Calculated properties

FeCo2Pt [Cm, no. 8], uniaxial strain ε = +1.5% along [001]
functional: DFT (r2SCAN)
mean density of states in a window of roughly ±0.4 eV centred on E_F: 0.820 states/eV per atom
spin polarization near E_F: -67.73 %
largest single-site spin moment (m_max): 3.100 Bohr magnetons

KLiBi2O6 [R3m]
functional: SevenNet-0 (machine-learned potential)
frequency of the lowest Γ-point optical mode (negative values denote imaginary frequencies): -171.9 cm-1

MoSeTe, two-dimensional structure
functional: hybrid DFT (HSE06)
remark: doubtful
ionisation energy: 5.1 eV

Ti3Si [P4_2/n, no. 86]
functional: MACE-MPA-0 (machine-learned potential)
volume per atom: 16 Å3/atom

TaO2, sheet
functional: DFT (LDA)
mean density of states in a window of roughly ±0.2 eV centred on E_F: 0.627 states/eV per atom

HfGeSiO6 [P2, no. 3]
functional: HSE06@PBE
calculated E_g: 6.3 eV

Ti2I3Br3 [Pm, no. 6], cell parameters taken from Zr2I3Br3
functional: DFT (LDA)
net magnetization: 0.1 Bohr magnetons per atom

Ga4PBi2Sb [I-42m, no. 121]
functional: DFT-PBEsol
enthalpy of formation: -0.1 eV atom⁻¹

Al5P2As3 [R3m, no. 160]
functional: HSEsol
calculated E_g: 2.0 eV

Sn4SiC3 [Pmm2, no. 25], at p = 2 GPa
functional: rVV10
mean density of states in a window of roughly ±0.2 eV centred on E_F: 0.347 states/eV per atom

Pb2TiRuO6 [P4/mmm, no. 123]
functional: rVV10
volume per atom: 13 Å3/atom

ZrTiPd2Si4 [Pm, no. 6], under biaxial strain of -1% in the (100) plane
functional: PET-OMAD-S (machine-learned potential)
E_strain: 1.595 meV per atom
half-trace of the in-plane stress tensor (compression negative): -1.673 GPa

InGaP2 [R-3m]
functional: DFT-PBEsol
ρ_0λ within the basal plane: 8.380 10⁻¹⁶ Ω m²
(ρλ)_c: 8.925 10⁻¹⁶ Ω m²

Hf2SiGeO8 [I-4, no. 82]
functional: RPBE
CBM effective mass: 1.25 m_e

InGa2AlP4 [Pm, no. 6], uniaxial strain ε = +2% along [001]
functional: GW (G0W0 from PBEsol)
calculated E_g (direct): 1.783 eV

monoclinic InSe [C2/m], +3.6% biaxial strain in the (001) plane, other dimensions held
functional: PET-MAD-S 1.6+D3(BJ) (machine-learned potential)
remark: doubtful: it relaxed to a cell whose proportions differ from the given one's by over 8%; without LO-TO splitting
top zone-centre optical mode: 205 cm-1
experimental value: unstrained InSe (gamma (layered), R3m): highest zone-centre phonon = 227 cm⁻¹ (Raman)

C15 MgZn2
functional: DFT-PBE
volume per atom: 17 Å3/atom
experimental value: MgZn2 (P63/mmc): volume = 16.23 Å³/atom (diffraction)

HfGeO4 [P4/nbm, no. 125]
functional: MACE-MPA-0 (machine-learned potential)
frequency of the lowest Γ-point optical mode (negative values denote imaginary frequencies): 115.7 cm-1

VO [I4/mmm], at 2 GPa
functional: PBE+U
net magnetization: 0.0 Bohr magnetons per atom

Sr3NBi [Pm-3m]
functional: DFT-PBEsol
remark: doubtful: the gap is so narrow that the bands may be inverted
direction-averaged hole mass m_h (harmonic mean): 0.123 m_e

beta-Li3PO4, under biaxial strain of +0.75% in the (100) plane
functional: DFT-PBE
E_strain: 0.276 meV per atom
half-trace of the in-plane stress tensor (compression negative): 0.991 GPa

Pb2FeNbO6 [P4/mmm, no. 123], under biaxial strain of -2.4% in the (001) plane
functional: CHGNet 0.3.0 (machine-learned potential)
remark: not the ground state
E_strain: 15.45 meV per atom
half-trace of the in-plane stress tensor (compression negative): -8.296 GPa

NbCo3 [Pm-3m, no. 221], cell parameters taken from NbRu3
functional: DFT-PBE
nearest-neighbor distance averaged over all atoms: 2.753 Å
mean Co-site bond distance (CN = 12): 2.753 Å

MgSiAs2 [P3m1, no. 156]
functional: AM05
volume per atom: 25 Å3/atom